{"compound": "Hf2LaNaO6", "space_group": "I-42m", "system": "+2% uniaxial strain along [001]", "method": "SevenNet-l3i5 (machine-learned potential)", "volume [Å^3/atom]": 13.6}
{"compound": "MgScTe2I", "space_group": "I-4m2", "method": "DFT (LDA)", "lowest optical phonon frequency at Γ (imaginary shown as negative) [cm⁻¹]": -38.88}
{"compound": "CoFe", "space_group": "Pm-3m", "method": "DFT-PBEsol", "volume [Å^3/atom]": 10.9, "measured": "volume 11.66 Å³/atom (diffraction)"}
{"compound": "Cu5ZnO6", "space_group": "Amm2", "method": "DFT-PBE", "density of states N(E) averaged over approximately EF ± 0.4 eV [states/eV per atom]": 0.557}
{"compound": "NbS2", "system": "two-dimensional (2D) nanosheet", "method": "DFT-PBEsol", "work function [eV]": 6.08}
{"compound": "BiTe", "space_group": "R-3m", "system": "+1.5% biaxial strain in the (0001) plane", "method": "DFT-PBEsol", "density of states N(E) averaged over approximately EF ± 0.2 eV [states/eV per atom]": 0.609, "mean biaxial stress (tension positive) [GPa]": 0.833}
{"compound": "ordered Mg0.25Zn0.75O", "space_group": "P3m1", "method": "GW (G0W0 from PBEsol)", "calculated Eg^dir [eV]": 2.384, "measured": "Mg0.25Zn0.75O (alloy, P63mc): band gap 3.83 eV (film, optical absorption)"}
{"compound": "PtSnHf2S8", "space_group": "P2/m", "system": "-2.4% uniaxial strain along [100], other dimensions held", "method": "PBE+D3(BJ)", "mean nearest-neighbour (NN) spacing [Å]": 2.465, "smallest first-neighbour distance of hafnium [Å]": 2.507, "maximum distance from Hf to its first-shell neighbors [Å]": 2.539}
{"compound": "SnTiSr2O6", "space_group": "P4/mmm", "method": "PBE0", "calculated electronic band gap [eV]": 4.17}
{"compound": "Hf3ZrN4", "space_group": "C2/m", "method": "DFT-PBE", "formation enthalpy [eV atom⁻¹]": -1.76}
{"compound": "Ni2WTi", "space_group": "P4/mmm", "method": "MACE-MPA-0 (machine-learned potential)", "single-crystal elastic constant C44 [GPa]": 92.91, "VRH Poisson's ratio": 0.340, "polycrystalline longitudinal sound velocity [km/s]": 5.164, "speed of sound (shear waves, polycrystal) [km/s]": 2.544, "ΘD (elastic) [K]": 358.9}
{"compound": "Co4WTi", "space_group": "F-43m", "method": "MS2", "remark": "doubtful: it includes the strain energy of another functional's geometry", "formation enthalpy [eV atom⁻¹]": -0.13}
{"compound": "Sc5InN6", "space_group": "R32", "method": "DFT-PBEsol", "mh* (harmonic average over directions) [m₀]": 0.540}
{"compound": "YAl2N3", "space_group": "Immm", "method": "DFT-r2SCAN", "volume [Å^3/atom]": 10.6}
{"compound": "AlGa5P6", "space_group": "Cm", "system": "-3% uniaxial strain along [010]", "method": "DFT-PBE", "maximum distance from P to its first-shell neighbors [Å]": 2.383, "average transverse strain [%]": 0.655}
{"compound": "Tl4MnF7", "space_group": "I-4m2", "method": "PBE+U", "largest atomic spin magnetic moment [μ_B]": 3.870}
{"compound": "W2GaCuO8", "space_group": "P2", "method": "CHGNet 0.3.0 (machine-learned potential)", "polycrystalline shear modulus in the Voigt-Reuss-Hill approximation [GPa]": 41.95, "Young's modulus (Voigt–Reuss–Hill average) [GPa]": 113.8, "VRH Poisson's ratio": 0.357, "polycrystalline longitudinal sound velocity [km/s]": 4.945, "speed of sound (shear waves, polycrystal) [km/s]": 2.333, "ΘD (elastic) [K]": 348.4}
{"compound": "TiSrO3", "space_group": "R3m", "method": "TPSS", "remark": "doubtful: it includes the strain energy of another functional's geometry", "ΔE relative to Pm-3m [meV/atom]": 2.47}
{"compound": "AlCoIrW", "space_group": "P4mm", "method": "SevenNet-0 (machine-learned potential)", "remark": "doubtful: it relaxed to a cell whose proportions differ from the given one's by over 8%", "lowest optical phonon frequency at Γ (imaginary shown as negative) [cm⁻¹]": 74.82}
{"compound": "GeSiO4", "space_group": "C2", "system": "at 6 GPa", "method": "rigid-ion Morse (force field)", "volume [Å^3/atom]": 13.7}
{"compound": "Hf2CN", "space_group": "Pmmn", "system": "-0.8% biaxial strain in the (100) plane", "method": "optB88-vdW", "volume [Å^3/atom]": 11.9}
{"compound": "Cs2HF", "space_group": "R-3m", "system": "+1.2% uniaxial strain along [0001]", "method": "PET-OMAD-S+D3(BJ) (machine-learned potential)", "lowest optical phonon frequency at Γ (imaginary shown as negative) [cm⁻¹]": 45.42}
{"compound": "IrMn4Li7O12", "space_group": "C2", "method": "DFT-PBEsol", "formation enthalpy [eV atom⁻¹]": -1.83}
{"compound": "GaInO3", "space_group": "R3c", "method": "DFT-r2SCAN", "bulk modulus B [GPa]": 186}